Calculated properties

Within DFT (r2SCAN), Co$_5$PdHfGe$_4$ (Amm2) is found to have a cell volume per atom of 13.2 Å^3/atom.
Within DFT-PBEsol, FeCoSi (Pnma) is found to have a cell volume per atom of 10.5 Å^3/atom.
BaZnSi (P6$_3$/mmc) was studied in r2SCAN+D3(BJ)-ATM, where its cell volume per atom equals 26.5 Å^3/atom. As measured, BaZnSi (P63/mmc) has a volume of 26.90 Å³/atom (diffraction).
Within optB88-vdW, LaYTaNbO$_8$ (C2) is found to have a cell volume per atom of 13.2 Å^3/atom.
Within optPBE-vdW, SnSCNF (Pnma) is found to have a cell volume per atom of 20.5 Å^3/atom.
In$_4$Al$_2$P$_2$SbAs$_3$ (Pm) was studied in DFT-PBEsol, where its cell volume per atom equals 26.3 Å^3/atom.
Within DFT-PBEsol, MgPbSnS$_3$ (P3m1) is found to have a cell volume per atom of 22.4 Å^3/atom.
CuCd$_2$InS$_4$ (Fmm2) was studied in SevenNet-l3i5 (machine-learned potential), where its cell volume per atom equals 24.0 Å^3/atom.
MgCdSc3Ag (I4/mmm) was studied in MACE-MPA-0 (machine-learned potential), where its cell volume per atom equals 21.8 Å^3/atom.
Ta$_5$Au (Cmmm) was studied in DFT-PBEsol, where its cell volume per atom equals 17.4 Å^3/atom.
Hg3SSeTe (Imm2, orthorhombic) was studied in DFT (r2SCAN), where its cell volume per atom equals 30.3 Å^3/atom.
Within DFT (r2SCAN), cubic barium stannate is found to have a cell volume per atom of 14.1 Å^3/atom. Experiment gives BaSnO3 (Pm-3m) a volume of 13.87 Å³/atom (diffraction).
PuZn$_2$ (Fd-3m) was studied in SevenNet-0 (machine-learned potential), where its cell volume per atom equals 19.2 Å^3/atom. As measured, it has a volume of 19.47 Å³/atom (diffraction).
Within DFT-PBEsol, Mn$_2$Rh$_3$Sb (P-3m1) is found to have a cell volume per atom of 14.6 Å^3/atom.
Within DFT-PBEsol, SnPt3Te8 (P-3m1) is found to have a cell volume per atom of 25.5 Å^3/atom.
Pb$_4$S$_7$O (R3) was studied in DFT-PBEsol, where its cell volume per atom equals 24.7 Å^3/atom.
Cr$_3$Fe$_2$Al$_6$ (Immm) was studied in MACE-MPA-0 (machine-learned potential), where its cell volume per atom equals 14.1 Å^3/atom.
Ir$_4$Bi$_3$AsS$_4$ (R3) was studied in PET-OMAD-S (machine-learned potential), where its cell volume per atom equals 18.5 Å^3/atom.
ordered Rb$_2$Se$_{0.5}$Te$_{0.5}$ (R-3m) was studied in DFT (r2SCAN), where its cell volume per atom equals 47.8 Å^3/atom.
Ag2PbMnCl6 (R-3) was studied in HISS, where its cell volume per atom equals 26.5 Å^3/atom.
Within PET-OMat-S (machine-learned potential), K$_4$AgAu$_3$Zr$_2$S$_8$ (C2) is found to have a cell volume per atom of 26.8 Å^3/atom.
Within MACE-MPA-0 (machine-learned potential), rutile titanium dioxide (P4$_2$/mnm) is found to have a cell volume per atom of 10.7 Å^3/atom. Experiment gives it a volume of 10.40 Å³/atom (diffraction).
Within DFT (r2SCAN), Ir2MnTe6 (C2/m) is found to have a cell volume per atom of 25.2 Å^3/atom.
Within MACE-MPA-0 (machine-learned potential), SrAu2Al2 (I4/mmm) is found to have a cell volume per atom of 21.9 Å^3/atom.
Within PET-OMat-S (machine-learned potential), V3CoNi2 (P4/mmm) is found to have a cell volume per atom of 11.8 Å^3/atom.
Within DFT-PBEsol, Zn$_3$Sn$_2$SiO$_9$ (C2) is found to have a cell volume per atom of 15.4 Å^3/atom.
KICl2 (C2/c) was studied in DFT (LDA), where its cell volume per atom equals 33.8 Å^3/atom. As measured, KICl2 (P21/c) has a volume of 33.47 Å³/atom (diffraction).
ReW$_2$Ni$_{12}$ (I4/m) was studied in hybrid DFT (HSE06), where its cell volume per atom equals 11.2 Å^3/atom.
Within DFT (r2SCAN), tetragonal diiron boride is found to have a cell volume per atom of 9.2 Å^3/atom. Measurements on Fe2B (I4/mcm) find a volume of 9.24 Å³/atom (diffraction).
Within vdW-DF2, Mg$_2$CdHg$_5$S$_8$ (I-42m) is found to have a cell volume per atom of 27.8 Å^3/atom.
Within hybrid DFT (HSE06), Cs2AgCoI6 (P-3m1) is found to have a cell volume per atom of 42.3 Å^3/atom.
rutile magnesium fluoride (P4$_2$/mnm) was studied in hybrid DFT (HSE06), where its cell volume per atom equals 11.0 Å^3/atom. As measured, it has a volume of 10.87 Å³/atom (diffraction).